{"formula": "CoBO3", "sg": "P-31c", "xc": "r²SCAN", "lattice thermal conductivity along a at 300 K by the Boltzmann equation in r2SCAN [W/(m K)]": 54.42, "lattice thermal conductivity along b at 300 K by the Boltzmann equation in r2SCAN [W/(m K)]": 54.42, "lattice thermal conductivity along c at 300 K by the Boltzmann equation in r2SCAN [W/(m K)]": 46.72, "free path beyond which half of the heat is carried at 300 K by the Boltzmann equation in r2SCAN [nm]": 108.6, "mean lattice thermal conductivity with one isotope of each element at 300 K by the Boltzmann equation in r2SCAN [W/(m K)]": 52.18, "share of the heat-carrying phonons' scattering that is by four-phonon collisions at 300 K by the Boltzmann equation in r2SCAN [%]": 1.8}
{"formula": "hexagonal ZrCoSb", "sg": "P6_3mc, hexagonal", "lab value": "ZrCoSb (F-43m): thermal conductivity 22 W/(m K) (polycrystal, 300 K, measured total)", "xc": "r²SCAN", "remark": "without scattering by electrons; metallic, and in good metals electrons carry most of the heat; the lattice part leaves out scattering by electrons, so may be too high", "lattice thermal conductivity along a at 300 K by the Boltzmann equation in r2SCAN [W/(m K)]": 9.64, "lattice thermal conductivity along b at 300 K by the Boltzmann equation in r2SCAN [W/(m K)]": 9.64, "lattice thermal conductivity along c at 300 K by the Boltzmann equation in r2SCAN [W/(m K)]": 11.33, "mean lattice thermal conductivity with one isotope of each element at 300 K by the Boltzmann equation in r2SCAN [W/(m K)]": 10.41, "lattice thermal conductivity in its best direction at 300 K by the Boltzmann equation in r2SCAN [W/(m K)]": 11.33}
{"formula": "orthorhombic KInSb3P", "sg": "Pnma, orthorhombic", "xc": "r²SCAN", "remark": "without scattering by electrons", "lattice thermal conductivity along a at 300 K by the Boltzmann equation in r2SCAN [W/(m K)]": 0.71, "lattice thermal conductivity along b at 300 K by the Boltzmann equation in r2SCAN [W/(m K)]": 2.91, "lattice thermal conductivity along c at 300 K by the Boltzmann equation in r2SCAN [W/(m K)]": 0.54, "mean lattice thermal conductivity with one isotope of each element at 300 K by the Boltzmann equation in r2SCAN [W/(m K)]": 1.39, "lattice thermal conductivity in its best direction at 300 K by the Boltzmann equation in r2SCAN [W/(m K)]": 2.91}
{"formula": "monoclinic AuAlSnTe4", "sg": "P2/m, monoclinic", "xc": "r2SCAN+rVV10", "remark": "without scattering by electrons; metallic, and in good metals electrons carry most of the heat; the lattice part leaves out scattering by electrons, so may be too high", "lattice thermal conductivity along a at 300 K by the Boltzmann equation in r2SCAN [W/(m K)]": 0.66, "lattice thermal conductivity along b at 300 K by the Boltzmann equation in r2SCAN [W/(m K)]": 1.87, "lattice thermal conductivity along c at 300 K by the Boltzmann equation in r2SCAN [W/(m K)]": 0.62, "mean lattice thermal conductivity with one isotope of each element at 300 K by the Boltzmann equation in r2SCAN [W/(m K)]": 1.08, "lattice thermal conductivity in its best direction at 300 K by the Boltzmann equation in r2SCAN [W/(m K)]": 1.87}
{"formula": "orthorhombic Cs2Se2S", "sg": "Pmc2_1, orthorhombic", "xc": "r²SCAN", "lattice thermal conductivity along a at 300 K by the Boltzmann equation in r2SCAN [W/(m K)]": 0.41, "lattice thermal conductivity along b at 300 K by the Boltzmann equation in r2SCAN [W/(m K)]": 0.40, "lattice thermal conductivity along c at 300 K by the Boltzmann equation in r2SCAN [W/(m K)]": 0.34, "free path beyond which half of the heat is carried at 300 K by the Boltzmann equation in r2SCAN [nm]": 13.1, "mean lattice thermal conductivity with one isotope of each element at 300 K by the Boltzmann equation in r2SCAN [W/(m K)]": 0.39, "share of the heat-carrying phonons' scattering that is by four-phonon collisions at 300 K by the Boltzmann equation in r2SCAN [%]": 13.0}
{"formula": "monoclinic Pr2IBrCl4", "sg": "Pm, monoclinic", "xc": "r2SCAN+rVV10", "lattice thermal conductivity along a at 300 K by the Boltzmann equation in r2SCAN [W/(m K)]": 1.07, "lattice thermal conductivity along b at 300 K by the Boltzmann equation in r2SCAN [W/(m K)]": 2.05, "lattice thermal conductivity along c at 300 K by the Boltzmann equation in r2SCAN [W/(m K)]": 1.29, "free path beyond which half of the heat is carried at 300 K by the Boltzmann equation in r2SCAN [nm]": 19.1, "mean lattice thermal conductivity with one isotope of each element at 300 K by the Boltzmann equation in r2SCAN [W/(m K)]": 1.48, "share of the heat-carrying phonons' scattering that is by four-phonon collisions at 300 K by the Boltzmann equation in r2SCAN [%]": 4.8}
{"formula": "Ca2BiVO6", "sg": "Cmc21", "xc": "r²SCAN", "lattice thermal conductivity along a at 300 K by the Boltzmann equation in r2SCAN [W/(m K)]": 1.57, "lattice thermal conductivity along b at 300 K by the Boltzmann equation in r2SCAN [W/(m K)]": 0.98, "lattice thermal conductivity along c at 300 K by the Boltzmann equation in r2SCAN [W/(m K)]": 2.45, "free path beyond which half of the heat is carried at 300 K by the Boltzmann equation in r2SCAN [nm]": 13.8, "mean lattice thermal conductivity with one isotope of each element at 300 K by the Boltzmann equation in r2SCAN [W/(m K)]": 1.67, "share of the heat-carrying phonons' scattering that is by four-phonon collisions at 300 K by the Boltzmann equation in r2SCAN [%]": 17.3}
{"formula": "Y3ScO6", "sg": "Ia-3", "xc": "r²SCAN", "lattice thermal conductivity along a at 300 K by the Boltzmann equation in r2SCAN [W/(m K)]": 8.88, "lattice thermal conductivity along b at 300 K by the Boltzmann equation in r2SCAN [W/(m K)]": 8.88, "lattice thermal conductivity along c at 300 K by the Boltzmann equation in r2SCAN [W/(m K)]": 8.88, "free path beyond which half of the heat is carried at 300 K by the Boltzmann equation in r2SCAN [nm]": 70.7, "mean lattice thermal conductivity with one isotope of each element at 300 K by the Boltzmann equation in r2SCAN [W/(m K)]": 8.89, "share of the heat-carrying phonons' scattering that is by four-phonon collisions at 300 K by the Boltzmann equation in r2SCAN [%]": 2.1}
{"formula": "LaCrOS2", "sg": "Pnma", "xc": "r²SCAN", "remark": "without scattering by spins", "lattice thermal conductivity along a at 300 K by the Boltzmann equation in r2SCAN [W/(m K)]": 5.13, "lattice thermal conductivity along b at 300 K by the Boltzmann equation in r2SCAN [W/(m K)]": 11.88, "lattice thermal conductivity along c at 300 K by the Boltzmann equation in r2SCAN [W/(m K)]": 4.11, "mean lattice thermal conductivity with one isotope of each element at 300 K by the Boltzmann equation in r2SCAN [W/(m K)]": 7.11, "lattice thermal conductivity in its best direction at 300 K by the Boltzmann equation in r2SCAN [W/(m K)]": 11.88}
{"formula": "triclinic Al2Si4O10(O2)", "sg": "P-1, triclinic", "xc": "r2SCAN+rVV10", "lattice thermal conductivity along a at 300 K by the Boltzmann equation in r2SCAN [W/(m K)]": 26.86, "lattice thermal conductivity along b at 300 K by the Boltzmann equation in r2SCAN [W/(m K)]": 27.53, "lattice thermal conductivity along c at 300 K by the Boltzmann equation in r2SCAN [W/(m K)]": 3.12, "free path beyond which half of the heat is carried at 300 K by the Boltzmann equation in r2SCAN [nm]": 38.6, "mean lattice thermal conductivity with one isotope of each element at 300 K by the Boltzmann equation in r2SCAN [W/(m K)]": 19.81, "share of the heat-carrying phonons' scattering that is by four-phonon collisions at 300 K by the Boltzmann equation in r2SCAN [%]": 8.0}
{"formula": "NaSrLaZn3O6", "sg": "Pna21", "xc": "r²SCAN", "lattice thermal conductivity along a at 300 K by the Boltzmann equation in r2SCAN [W/(m K)]": 2.52, "lattice thermal conductivity along b at 300 K by the Boltzmann equation in r2SCAN [W/(m K)]": 1.91, "lattice thermal conductivity along c at 300 K by the Boltzmann equation in r2SCAN [W/(m K)]": 2.15, "free path beyond which half of the heat is carried at 300 K by the Boltzmann equation in r2SCAN [nm]": 22.0, "mean lattice thermal conductivity with one isotope of each element at 300 K by the Boltzmann equation in r2SCAN [W/(m K)]": 2.20, "share of the heat-carrying phonons' scattering that is by four-phonon collisions at 300 K by the Boltzmann equation in r2SCAN [%]": 12.8}
{"formula": "rhombohedral NiPtS2Cl2", "sg": "R-3m, rhombohedral", "xc": "r2SCAN+rVV10", "remark": "without scattering by spins", "lattice thermal conductivity along a at 300 K by the Boltzmann equation in r2SCAN [W/(m K)]": 42.38, "lattice thermal conductivity along b at 300 K by the Boltzmann equation in r2SCAN [W/(m K)]": 42.38, "lattice thermal conductivity along c at 300 K by the Boltzmann equation in r2SCAN [W/(m K)]": 1.01, "mean lattice thermal conductivity with one isotope of each element at 300 K by the Boltzmann equation in r2SCAN [W/(m K)]": 29.71, "lattice thermal conductivity in r2SCAN with dispersion forces at 300 K in the best direction [W/(m K)]": 42.4}
{"formula": "rhombohedral Na6LaSb3", "sg": "R-3m, rhombohedral", "xc": "r²SCAN", "lattice thermal conductivity along a at 300 K by the Boltzmann equation in r2SCAN [W/(m K)]": 0.81, "lattice thermal conductivity along b at 300 K by the Boltzmann equation in r2SCAN [W/(m K)]": 0.81, "lattice thermal conductivity along c at 300 K by the Boltzmann equation in r2SCAN [W/(m K)]": 0.62, "free path beyond which half of the heat is carried at 300 K by the Boltzmann equation in r2SCAN [nm]": 4.8, "mean lattice thermal conductivity with one isotope of each element at 300 K by the Boltzmann equation in r2SCAN [W/(m K)]": 0.75, "share of the heat-carrying phonons' scattering that is by four-phonon collisions at 300 K by the Boltzmann equation in r2SCAN [%]": 23.0}
{"formula": "orthorhombic RhGeTe", "sg": "Pbca, orthorhombic", "xc": "r²SCAN", "lattice thermal conductivity along a at 300 K by the Boltzmann equation in r2SCAN [W/(m K)]": 13.84, "lattice thermal conductivity along b at 300 K by the Boltzmann equation in r2SCAN [W/(m K)]": 11.59, "lattice thermal conductivity along c at 300 K by the Boltzmann equation in r2SCAN [W/(m K)]": 9.19, "free path beyond which half of the heat is carried at 300 K by the Boltzmann equation in r2SCAN [nm]": 66.5, "mean lattice thermal conductivity with one isotope of each element at 300 K by the Boltzmann equation in r2SCAN [W/(m K)]": 12.32, "share of the heat-carrying phonons' scattering that is by four-phonon collisions at 300 K by the Boltzmann equation in r2SCAN [%]": 3.4}
{"formula": "cubic Cu4CdZnO8", "sg": "F-43m, cubic", "xc": "r²SCAN", "remark": "without scattering by spins", "lattice thermal conductivity along a at 300 K by the Boltzmann equation in r2SCAN [W/(m K)]": 11.50, "lattice thermal conductivity along b at 300 K by the Boltzmann equation in r2SCAN [W/(m K)]": 11.50, "lattice thermal conductivity along c at 300 K by the Boltzmann equation in r2SCAN [W/(m K)]": 11.50, "mean lattice thermal conductivity with one isotope of each element at 300 K by the Boltzmann equation in r2SCAN [W/(m K)]": 11.75, "lattice thermal conductivity in its best direction at 300 K by the Boltzmann equation in r2SCAN [W/(m K)]": 11.50}
{"formula": "monoclinic Mg2Sn2As3P", "sg": "C2, monoclinic", "xc": "r2SCAN+rVV10", "lattice thermal conductivity along a at 300 K by the Boltzmann equation in r2SCAN [W/(m K)]": 12.70, "lattice thermal conductivity along b at 300 K by the Boltzmann equation in r2SCAN [W/(m K)]": 11.45, "lattice thermal conductivity along c at 300 K by the Boltzmann equation in r2SCAN [W/(m K)]": 11.24, "free path beyond which half of the heat is carried at 300 K by the Boltzmann equation in r2SCAN [nm]": 197.5, "mean lattice thermal conductivity with one isotope of each element at 300 K by the Boltzmann equation in r2SCAN [W/(m K)]": 12.24, "share of the heat-carrying phonons' scattering that is by four-phonon collisions at 300 K by the Boltzmann equation in r2SCAN [%]": 9.5}
{"formula": "orthorhombic HfSnO4", "sg": "Pmmm, orthorhombic", "xc": "r²SCAN", "lattice thermal conductivity along a at 300 K by the Boltzmann equation in r2SCAN [W/(m K)]": 22.73, "lattice thermal conductivity along b at 300 K by the Boltzmann equation in r2SCAN [W/(m K)]": 20.06, "lattice thermal conductivity along c at 300 K by the Boltzmann equation in r2SCAN [W/(m K)]": 36.54, "free path beyond which half of the heat is carried at 300 K by the Boltzmann equation in r2SCAN [nm]": 51.6, "mean lattice thermal conductivity with one isotope of each element at 300 K by the Boltzmann equation in r2SCAN [W/(m K)]": 26.99, "share of the heat-carrying phonons' scattering that is by four-phonon collisions at 300 K by the Boltzmann equation in r2SCAN [%]": 4.6}
{"formula": "GaAl3As4", "sg": "P63mc", "xc": "r²SCAN", "lattice thermal conductivity along a at 300 K by the Boltzmann equation in r2SCAN [W/(m K)]": 41.12, "lattice thermal conductivity along b at 300 K by the Boltzmann equation in r2SCAN [W/(m K)]": 41.12, "lattice thermal conductivity along c at 300 K by the Boltzmann equation in r2SCAN [W/(m K)]": 42.61, "free path beyond which half of the heat is carried at 300 K by the Boltzmann equation in r2SCAN [nm]": 401.2, "mean lattice thermal conductivity with one isotope of each element at 300 K by the Boltzmann equation in r2SCAN [W/(m K)]": 42.28, "share of the heat-carrying phonons' scattering that is by four-phonon collisions at 300 K by the Boltzmann equation in r2SCAN [%]": 11.0}
{"formula": "tetragonal Tl2InGaTe4", "sg": "P4/nbm, tetragonal", "xc": "r2SCAN+rVV10", "lattice thermal conductivity along a at 300 K by the Boltzmann equation in r2SCAN [W/(m K)]": 0.25, "lattice thermal conductivity along b at 300 K by the Boltzmann equation in r2SCAN [W/(m K)]": 0.25, "lattice thermal conductivity along c at 300 K by the Boltzmann equation in r2SCAN [W/(m K)]": 0.77, "free path beyond which half of the heat is carried at 300 K by the Boltzmann equation in r2SCAN [nm]": 3.4, "mean lattice thermal conductivity with one isotope of each element at 300 K by the Boltzmann equation in r2SCAN [W/(m K)]": 0.43, "share of the heat-carrying phonons' scattering that is by four-phonon collisions at 300 K by the Boltzmann equation in r2SCAN [%]": 29.5}
{"formula": "rock-salt magnesium selenide", "xc": "r2SCAN+rVV10", "lattice thermal conductivity along a at 300 K by the Boltzmann equation in r2SCAN [W/(m K)]": 12.15, "lattice thermal conductivity along b at 300 K by the Boltzmann equation in r2SCAN [W/(m K)]": 12.15, "lattice thermal conductivity along c at 300 K by the Boltzmann equation in r2SCAN [W/(m K)]": 12.15, "free path beyond which half of the heat is carried at 300 K by the Boltzmann equation in r2SCAN [nm]": 105.4, "mean lattice thermal conductivity with one isotope of each element at 300 K by the Boltzmann equation in r2SCAN [W/(m K)]": 12.58, "share of the heat-carrying phonons' scattering that is by four-phonon collisions at 300 K by the Boltzmann equation in r2SCAN [%]": 19.4}
{"formula": "monoclinic Zn2Sn2SbAs3", "sg": "C2, monoclinic", "xc": "r2SCAN+rVV10", "lattice thermal conductivity along a at 300 K by the Boltzmann equation in r2SCAN [W/(m K)]": 13.38, "lattice thermal conductivity along b at 300 K by the Boltzmann equation in r2SCAN [W/(m K)]": 12.46, "lattice thermal conductivity along c at 300 K by the Boltzmann equation in r2SCAN [W/(m K)]": 13.37, "free path beyond which half of the heat is carried at 300 K by the Boltzmann equation in r2SCAN [nm]": 216.8, "mean lattice thermal conductivity with one isotope of each element at 300 K by the Boltzmann equation in r2SCAN [W/(m K)]": 13.32, "share of the heat-carrying phonons' scattering that is by four-phonon collisions at 300 K by the Boltzmann equation in r2SCAN [%]": 10.8}
{"formula": "orthorhombic InI3 (indium triiodide)", "sg": "Fddd, orthorhombic", "xc": "r²SCAN", "lattice thermal conductivity along a at 300 K by the Boltzmann equation in r2SCAN [W/(m K)]": 0.46, "lattice thermal conductivity along b at 300 K by the Boltzmann equation in r2SCAN [W/(m K)]": 0.71, "lattice thermal conductivity along c at 300 K by the Boltzmann equation in r2SCAN [W/(m K)]": 0.77, "free path beyond which half of the heat is carried at 300 K by the Boltzmann equation in r2SCAN [nm]": 16.6, "mean lattice thermal conductivity with one isotope of each element at 300 K by the Boltzmann equation in r2SCAN [W/(m K)]": 0.65, "share of the heat-carrying phonons' scattering that is by four-phonon collisions at 300 K by the Boltzmann equation in r2SCAN [%]": 11.2}
{"formula": "rhombohedral LiGa3SnP4", "sg": "R3m, rhombohedral", "xc": "r2SCAN+rVV10", "lattice thermal conductivity along a at 300 K by the Boltzmann equation in r2SCAN [W/(m K)]": 21.89, "lattice thermal conductivity along b at 300 K by the Boltzmann equation in r2SCAN [W/(m K)]": 21.89, "lattice thermal conductivity along c at 300 K by the Boltzmann equation in r2SCAN [W/(m K)]": 4.13, "free path beyond which half of the heat is carried at 300 K by the Boltzmann equation in r2SCAN [nm]": 121.0, "mean lattice thermal conductivity with one isotope of each element at 300 K by the Boltzmann equation in r2SCAN [W/(m K)]": 17.02, "share of the heat-carrying phonons' scattering that is by four-phonon collisions at 300 K by the Boltzmann equation in r2SCAN [%]": 9.4}
{"formula": "tetragonal LaBiOSe2", "sg": "P4/nmm, tetragonal", "xc": "r2SCAN+rVV10", "lattice thermal conductivity along a at 300 K by the Boltzmann equation in r2SCAN [W/(m K)]": 3.83, "lattice thermal conductivity along b at 300 K by the Boltzmann equation in r2SCAN [W/(m K)]": 3.83, "lattice thermal conductivity along c at 300 K by the Boltzmann equation in r2SCAN [W/(m K)]": 0.64, "free path beyond which half of the heat is carried at 300 K by the Boltzmann equation in r2SCAN [nm]": 6.9, "mean lattice thermal conductivity with one isotope of each element at 300 K by the Boltzmann equation in r2SCAN [W/(m K)]": 2.79, "share of the heat-carrying phonons' scattering that is by four-phonon collisions at 300 K by the Boltzmann equation in r2SCAN [%]": 9.2}
{"formula": "orthorhombic Ra2HgSn", "sg": "Amm2, orthorhombic", "xc": "r²SCAN", "remark": "without scattering by electrons; metallic, and in good metals electrons carry most of the heat; the lattice part leaves out scattering by electrons, so may be too high", "lattice thermal conductivity along a at 300 K by the Boltzmann equation in r2SCAN [W/(m K)]": 0.73, "lattice thermal conductivity along b at 300 K by the Boltzmann equation in r2SCAN [W/(m K)]": 0.84, "lattice thermal conductivity along c at 300 K by the Boltzmann equation in r2SCAN [W/(m K)]": 0.61, "mean lattice thermal conductivity with one isotope of each element at 300 K by the Boltzmann equation in r2SCAN [W/(m K)]": 0.72, "lattice thermal conductivity in its best direction at 300 K by the Boltzmann equation in r2SCAN [W/(m K)]": 0.84}
{"formula": "orthorhombic Ca2GeO4 (dicalcium germanate)", "sg": "Pnma, orthorhombic", "lab value": "Ca2GeO4 (cunyite, Pnma): thermal conductivity 0.03 W/(cm K) (298 K, Cr4+-doped laser crystal)", "xc": "r²SCAN", "lattice thermal conductivity along a at 300 K by the Boltzmann equation in r2SCAN [W/(m K)]": 5.13, "lattice thermal conductivity along b at 300 K by the Boltzmann equation in r2SCAN [W/(m K)]": 7.95, "lattice thermal conductivity along c at 300 K by the Boltzmann equation in r2SCAN [W/(m K)]": 8.07, "free path beyond which half of the heat is carried at 300 K by the Boltzmann equation in r2SCAN [nm]": 48.3, "mean lattice thermal conductivity with one isotope of each element at 300 K by the Boltzmann equation in r2SCAN [W/(m K)]": 7.18, "share of the heat-carrying phonons' scattering that is by four-phonon collisions at 300 K by the Boltzmann equation in r2SCAN [%]": 3.2}
{"formula": "orthorhombic Ca2TaNbO4F2", "sg": "Pbcm, orthorhombic", "xc": "r²SCAN", "lattice thermal conductivity along a at 300 K by the Boltzmann equation in r2SCAN [W/(m K)]": 16.22, "lattice thermal conductivity along b at 300 K by the Boltzmann equation in r2SCAN [W/(m K)]": 3.81, "lattice thermal conductivity along c at 300 K by the Boltzmann equation in r2SCAN [W/(m K)]": 18.86, "free path beyond which half of the heat is carried at 300 K by the Boltzmann equation in r2SCAN [nm]": 53.7, "mean lattice thermal conductivity with one isotope of each element at 300 K by the Boltzmann equation in r2SCAN [W/(m K)]": 13.18, "share of the heat-carrying phonons' scattering that is by four-phonon collisions at 300 K by the Boltzmann equation in r2SCAN [%]": 6.7}
{"formula": "monoclinic CuAu3Ga2Al2Te8", "sg": "P2, monoclinic", "xc": "r²SCAN", "lattice thermal conductivity along a at 300 K by the Boltzmann equation in r2SCAN [W/(m K)]": 0.41, "lattice thermal conductivity along b at 300 K by the Boltzmann equation in r2SCAN [W/(m K)]": 0.37, "lattice thermal conductivity along c at 300 K by the Boltzmann equation in r2SCAN [W/(m K)]": 0.42, "free path beyond which half of the heat is carried at 300 K by the Boltzmann equation in r2SCAN [nm]": 5.9, "mean lattice thermal conductivity with one isotope of each element at 300 K by the Boltzmann equation in r2SCAN [W/(m K)]": 0.40, "share of the heat-carrying phonons' scattering that is by four-phonon collisions at 300 K by the Boltzmann equation in r2SCAN [%]": 28.3}
{"formula": "pyrochlore La2Hf2O7", "sg": "Fd-3m", "xc": "r²SCAN", "lattice thermal conductivity along a at 300 K by the Boltzmann equation in r2SCAN [W/(m K)]": 2.75, "lattice thermal conductivity along b at 300 K by the Boltzmann equation in r2SCAN [W/(m K)]": 2.75, "lattice thermal conductivity along c at 300 K by the Boltzmann equation in r2SCAN [W/(m K)]": 2.75, "free path beyond which half of the heat is carried at 300 K by the Boltzmann equation in r2SCAN [nm]": 19.6, "mean lattice thermal conductivity with one isotope of each element at 300 K by the Boltzmann equation in r2SCAN [W/(m K)]": 2.75, "share of the heat-carrying phonons' scattering that is by four-phonon collisions at 300 K by the Boltzmann equation in r2SCAN [%]": 15.6}
{"formula": "monoclinic Ga3AsS3", "sg": "Cm, monoclinic", "xc": "r2SCAN+rVV10", "lattice thermal conductivity along a at 300 K by the Boltzmann equation in r2SCAN [W/(m K)]": 11.17, "lattice thermal conductivity along b at 300 K by the Boltzmann equation in r2SCAN [W/(m K)]": 17.68, "lattice thermal conductivity along c at 300 K by the Boltzmann equation in r2SCAN [W/(m K)]": 8.62, "free path beyond which half of the heat is carried at 300 K by the Boltzmann equation in r2SCAN [nm]": 96.7, "mean lattice thermal conductivity with one isotope of each element at 300 K by the Boltzmann equation in r2SCAN [W/(m K)]": 12.47, "share of the heat-carrying phonons' scattering that is by four-phonon collisions at 300 K by the Boltzmann equation in r2SCAN [%]": 13.0}
{"formula": "tetragonal MgAl2SiN4", "sg": "I-42m, tetragonal", "xc": "r²SCAN", "lattice thermal conductivity along a at 300 K by the Boltzmann equation in r2SCAN [W/(m K)]": 125.55, "lattice thermal conductivity along b at 300 K by the Boltzmann equation in r2SCAN [W/(m K)]": 125.55, "lattice thermal conductivity along c at 300 K by the Boltzmann equation in r2SCAN [W/(m K)]": 118.72, "free path beyond which half of the heat is carried at 300 K by the Boltzmann equation in r2SCAN [nm]": 169.0, "mean lattice thermal conductivity with one isotope of each element at 300 K by the Boltzmann equation in r2SCAN [W/(m K)]": 131.37, "share of the heat-carrying phonons' scattering that is by four-phonon collisions at 300 K by the Boltzmann equation in r2SCAN [%]": 1.8}
{"formula": "monoclinic SnGeTe2", "sg": "P2/m, monoclinic", "xc": "r2SCAN+rVV10", "remark": "without scattering by electrons", "lattice thermal conductivity along a at 300 K by the Boltzmann equation in r2SCAN [W/(m K)]": 3.17, "lattice thermal conductivity along b at 300 K by the Boltzmann equation in r2SCAN [W/(m K)]": 4.51, "lattice thermal conductivity along c at 300 K by the Boltzmann equation in r2SCAN [W/(m K)]": 0.92, "mean lattice thermal conductivity with one isotope of each element at 300 K by the Boltzmann equation in r2SCAN [W/(m K)]": 2.84, "lattice thermal conductivity in its best direction at 300 K by the Boltzmann equation in r2SCAN [W/(m K)]": 4.51}